chalcopyrite silver gallium sulfide (I4̄2d, no. 122), biaxial ε∥ = +1%, (001) plane by PBE → out-of-plane strain ε⊥ for the (001) orientation -1.400 %
K₂HgO₂ (I4/mmm, no. 139), -1% [110] uniaxial strain by PBEsol → volume 21.0 A^3/atom [experiment: unstrained K2HgO2 (I4/mmm): volume = 21.47 Å³/atom (diffraction)]